{"compound": "chromium titanium fluoride CrTiF5", "space_group": "C2/m", "method": "hybrid DFT (HSE06)", "electronic contribution to the dielectric constant": 2.29, "real part of the refractive index": 1.51, "Δn": 0.052, "below-gap reflectance": 0.042, "electronic polarizability [Å³ per formula unit]": 7.25}
{"compound": "lanthanum magnesium hydride LaMg2H7", "space_group": "P4_12_12", "method": "hybrid DFT (HSE06)", "electronic contribution to the dielectric constant": 5.38, "real part of the refractive index": 2.32, "Δn": 0.026, "below-gap reflectance": 0.158, "electronic polarizability [Å³ per formula unit]": 13.6}
{"compound": "magnesium manganese oxide MgMnO2", "space_group": "R-3m", "method": "hybrid DFT (HSE06)", "electronic contribution to the dielectric constant": 3.72, "real part of the refractive index": 1.93, "Δn": 0.015, "below-gap reflectance": 0.101, "electronic polarizability [Å³ per formula unit]": 4.61}
{"compound": "orthorhombic perovskite CoNdO3", "method": "hybrid DFT (HSE06)", "electronic contribution to the dielectric constant": 5.95, "real part of the refractive index": 2.44, "Δn": 0.030, "below-gap reflectance": 0.175, "electronic polarizability [Å³ per formula unit]": 8.01}
{"compound": "AgBi2S6Sb", "space_group": "R3", "method": "r²SCAN and r²SCAN+rVV10", "electronic contribution to the dielectric constant": 10.9, "vibrational part of the static dielectric constant": 19.8, "real part of the refractive index": 3.31, "Δn": 0.185, "below-gap reflectance": 0.287, "electronic polarizability [Å³ per formula unit]": 44.3}
{"compound": "strontium zinc chloride SrZnCl4", "space_group": "I4_1/a", "method": "r²SCAN and r²SCAN+rVV10", "electronic contribution to the dielectric constant": 3.03, "vibrational part of the static dielectric constant": 4.95, "real part of the refractive index": 1.74, "Δn": 0.021, "below-gap reflectance": 0.073, "electronic polarizability [Å³ per formula unit]": 14.4}
{"compound": "indium selenide In2Se5", "space_group": "C2/m", "method": "r²SCAN and r²SCAN+rVV10", "remark": "has imaginary modes", "electronic contribution to the dielectric constant": 9.37, "real part of the refractive index": 3.06, "Δn": 1.058, "below-gap reflectance": 0.257, "electronic polarizability [Å³ per formula unit]": 33.5, "highest LO frequency of the IR-active modes [cm⁻¹]": 258}
{"compound": "B2BeC2", "space_group": "Pmmn", "method": "DFT (r2SCAN)", "electronic contribution to the dielectric constant": 8.17, "vibrational part of the static dielectric constant": 1.87, "real part of the refractive index": 2.86, "Δn": 0.574, "below-gap reflectance": 0.232, "electronic polarizability [Å³ per formula unit]": 6.54}
{"compound": "natisite-type Li2O5SiTi", "method": "DFT (r2SCAN)", "remark": "has imaginary modes", "electronic contribution to the dielectric constant": 3.34, "real part of the refractive index": 1.83, "Δn": 0.055, "below-gap reflectance": 0.086, "electronic polarizability [Å³ per formula unit]": 9.49, "highest LO frequency of the IR-active modes [cm⁻¹]": 1054}
{"compound": "CaMnO8Se2", "space_group": "I-4m2", "method": "hybrid DFT (HSE06)", "electronic contribution to the dielectric constant": 2.98, "real part of the refractive index": 1.73, "Δn": 0.097, "below-gap reflectance": 0.071, "electronic polarizability [Å³ per formula unit]": 14.8}
{"compound": "strontium vanadium oxide Sr2V3O9", "space_group": "Cc", "method": "r²SCAN+U and HSE06", "electronic contribution to the dielectric constant": 3.86, "vibrational part of the static dielectric constant": 9.54, "real part of the refractive index": 1.96, "Δn": 0.043, "below-gap reflectance": 0.106, "electronic polarizability [Å³ per formula unit]": 21.6}
{"compound": "beryllium selenide BeSe", "space_group": "P4_2/mnm", "observed": "BeSe (F-43m): electronic permittivity = 6.1", "method": "DFT (r2SCAN)", "electronic contribution to the dielectric constant": 5.34, "vibrational part of the static dielectric constant": 1.99, "real part of the refractive index": 2.31, "Δn": 0.028, "below-gap reflectance": 0.157, "electronic polarizability [Å³ per formula unit]": 5.08}
{"compound": "MgBr2", "space_group": "P-3m1", "method": "hybrid DFT (HSE06)", "electronic contribution to the dielectric constant": 3.23, "real part of the refractive index": 1.80, "Δn": 0.086, "below-gap reflectance": 0.081, "electronic polarizability [Å³ per formula unit]": 8.09}
{"compound": "indium aluminum chromium oxide In2AlCrO6", "space_group": "R3", "method": "r²SCAN+U and HSE06", "electronic contribution to the dielectric constant": 4.17, "vibrational part of the static dielectric constant": 8.33, "real part of the refractive index": 2.04, "Δn": 0.062, "below-gap reflectance": 0.117, "electronic polarizability [Å³ per formula unit]": 13.0}
{"compound": "barium molybdenum oxide Ba5Mo2O10", "space_group": "Cc", "method": "r²SCAN+U and PBEsol+U", "electronic contribution to the dielectric constant": 4.83, "vibrational part of the static dielectric constant": 19.8, "real part of the refractive index": 2.20, "Δn": 0.083, "below-gap reflectance": 0.140, "electronic polarizability [Å³ per formula unit]": 38.2}
{"compound": "yttrium manganese selenide Y2MnSe4", "space_group": "Fd-3m", "method": "r²SCAN+rVV10 and PBEsol+U", "electronic contribution to the dielectric constant": 7.01, "vibrational part of the static dielectric constant": 6.70, "real part of the refractive index": 2.65, "Δn": 0.000, "below-gap reflectance": 0.204, "electronic polarizability [Å³ per formula unit]": 30.5}
{"compound": "Cl2O3Sb2Zn", "space_group": "Pnma", "method": "r²SCAN and r²SCAN+rVV10", "electronic contribution to the dielectric constant": 3.98, "real part of the refractive index": 2.00, "Δn": 0.055, "below-gap reflectance": 0.110, "electronic polarizability [Å³ per formula unit]": 18.0, "highest LO frequency of the IR-active modes [cm⁻¹]": 810}
{"compound": "orthorhombic Mo3O12Y2", "space_group": "Pbcn", "observed": "Mo3O12Y2 (phase not stated): refractive index = 2.031 (at 589 nm)", "method": "hybrid DFT (HSE06)", "electronic contribution to the dielectric constant": 2.68, "real part of the refractive index": 1.64, "Δn": 0.021, "below-gap reflectance": 0.058, "electronic polarizability [Å³ per formula unit]": 30.4}
{"compound": "AsCaPSrZn", "space_group": "Cmc2_1", "method": "hybrid DFT (HSE06)", "electronic contribution to the dielectric constant": 8.31, "real part of the refractive index": 2.88, "Δn": 0.060, "below-gap reflectance": 0.235, "electronic polarizability [Å³ per formula unit]": 20.4}
{"compound": "O2Si", "space_group": "C222_1", "observed": "size of the birefringence = 0.003 (α-tridymite, at 589 nm); O2Si (amorphous): electronic permittivity = 2.15 (high-frequency dielectric constant); O2Si (quartz, P3121): refractive index = 1.55 (rounded)", "method": "DFT (r2SCAN)", "electronic contribution to the dielectric constant": 2.15, "vibrational part of the static dielectric constant": 1.70, "real part of the refractive index": 1.47, "Δn": 0.002, "below-gap reflectance": 0.036, "electronic polarizability [Å³ per formula unit]": 2.96}
{"compound": "sulvanite-type Cu3S4Ta", "observed": "Cu3S4Ta (P-43m): refractive index = 2.19 (film, at 852 nm, optical interference fringes)", "method": "DFT (r2SCAN)", "electronic contribution to the dielectric constant": 5.81, "vibrational part of the static dielectric constant": 0.29, "real part of the refractive index": 2.41, "Δn": 0.000, "below-gap reflectance": 0.171, "electronic polarizability [Å³ per formula unit]": 24.4}
{"compound": "GeO6Ti2", "space_group": "Ibam", "method": "hybrid DFT (HSE06)", "electronic contribution to the dielectric constant": 2.96, "real part of the refractive index": 1.72, "Δn": 0.028, "below-gap reflectance": 0.070, "electronic polarizability [Å³ per formula unit]": 14.6}
{"compound": "double perovskite CoO6Sr2Te", "method": "r²SCAN+U and HSE06", "electronic contribution to the dielectric constant": 3.78, "vibrational part of the static dielectric constant": 10.9, "real part of the refractive index": 1.95, "Δn": 0.007, "below-gap reflectance": 0.103, "electronic polarizability [Å³ per formula unit]": 14.5}
{"compound": "strontium titanium nitride SrTiN2", "space_group": "P4/nmm", "method": "DFT (r2SCAN)", "electronic contribution to the dielectric constant": 7.24, "vibrational part of the static dielectric constant": 17.9, "real part of the refractive index": 2.69, "Δn": 0.176, "below-gap reflectance": 0.210, "electronic polarizability [Å³ per formula unit]": 9.35}